DFT results

Co2GaAl (P4/mmm) by MACE-MPA-0 (machine-learned potential) => atomic volume 11.8 A^3/atom
defect chalcopyrite Ga2CdTe4 (I-4) by PBEsol => maximum zone-centre phonon frequency ω_max of the modelled cell 218.3 cm-1
YSc2AlN4 (C2/m) by PBE => atomic volume 11.7 A^3/atom
ordered Hf0.5Zr0.5Au2(100) surface (C2/m), 8.7 Å film by PBE => workfunction 4.70 eV
P2Se3 (P21/c) by PBE+D3(BJ) => calculated electronic band gap 1.35 eV
PtSnS4 (P2/m), sheet, 2 layers by HSE06@PBE => electron affinity 4.67 eV
TaW (Cmmm), (010) surface, 4.6 Å film by PBE => electronic density of states near the Fermi level (within about 0.2 eV) 1.292 states/eV per atom
ZnGeN2 (P3m1), (11-20) surface, 4.8 Å film by PBEsol => E_vac − E_VBM 5.64 eV
Si5C3Sn2 (Cm) by PET-OMat-S (machine-learned potential) => bulk modulus K 90 GPa
VNbBi2O8(100) surface (I-4m2), 3.7 Å film by r2SCAN => E_vac − E_VBM 7.58 eV
L12 LaPd3 (Pm-3m), (111) surface, 9.6 Å film by SevenNet-0 (machine-learned potential) => γ_surf 0.92 J m-2
ordered Al0.25Ga0.75As(010) surface (Cm), 4.0 Å film by LDA => E_vac − E_VBM 5.78 eV
ZnMg2O3 (P-3m1), point defect In_Mg, 1 in 8 by r2SCAN => unit-cell parameter a 3.049 Å, lattice constant c 7.440 Å, mean distance between the dopant and its 6 nearest neighbours 2.211 Å, relative variation of the volume per atom 5.830 %
Sb2Se2Te (R3m) by r2SCAN+D3(BJ) => unit-cell parameter a 4.110 Å, lattice constant c 29.52 Å; vs measured: a = 4.112, c = 29.495 Å (diffraction)
ordered Sc0.6Al0.4N (Immm) by PBEsol => atomic volume 10.1 A^3/atom
Ge2ScSbTe5(010) surface (Cm), 8.9 Å film by PBEsol => mean nearest-neighbor separation 2.780 Å, slab thickness between the outermost nuclei 6.600 Å, shortest nearest-neighbor distance 2.678 Å